Computed values

Compound	Space group	Case	Method	Result	measured
KHI2	I4/mcm	+1.5% biaxial strain in the (001) plane	HSE06	theoretical smallest direct gap 4.660 eV; elastic strain energy 1.138 meV per atom; average in-plane stress (tensile positive) 0.366 GPa	-
27R-silicon carbide	-	+1% uniaxial deformation along [0001]	HSE06	theoretical smallest direct gap 4.232 eV	unstrained SiC (cubic, F-43m): smallest direct gap 6.0 eV (300 K)
GaAl2N3	P-3m1	at a pressure of 6 GPa	r²SCAN	theoretical smallest direct gap 4.977 eV	GaAl2N3 (alloy, P63mc): band gap 4.87 eV (film, optical transmittance and reflectance)
Mg2CdS2Se	Cmc21	-	LDA	theoretical smallest direct gap 2.066 eV	-
MgZnSSe	P-4m2	biaxial ε_∥ = +3%, (001) plane	LDA	theoretical smallest direct gap 1.728 eV	-
ZB gallium(III) arsenide	-	applied [110]–[001] shear of +0.75%	HSE06	theoretical smallest direct gap 1.358 eV; elastic strain energy 0.247 meV per atom; shear stress component 0.456 GPa	unstrained GaAs (zincblende, F-43m): band gap 1.43 eV
NaGaGeO4	I-4	-	DD-PBE0	theoretical smallest direct gap 6.948 eV	-
BeZnTe2	R3m	biaxially strained by +4.5% in the (0001) plane, cell otherwise fixed	PBEsol	theoretical smallest direct gap 1.585 eV	-
Rb2FCl	R-3m	-	M06-2X	theoretical smallest direct gap 7.999 eV	-
ScTaO4	I41md	-	HSE06	theoretical smallest direct gap 5.123 eV	-
yttrium oxysulphide	P-3m1	in the unit cell of Bi2O2S	LDA	theoretical smallest direct gap 2.745 eV	-
KYSSe	R3m	-	HSE06	theoretical smallest direct gap 3.737 eV	-
HgPbSe2	P-4m2	+3% biaxial strain in the (110) plane, other dimensions held	M11	theoretical smallest direct gap 5.095 eV	-
TiGeO4	Cmmm	-0.75% uniaxial strain along [001]	PBEsol+U	theoretical smallest direct gap 1.533 eV	-
MgIn2Te4	P-42m	-	HSE06	theoretical smallest direct gap 1.600 eV	-
InGa3P4	Pmm2	-	r2SCANh	theoretical smallest direct gap 2.271 eV	-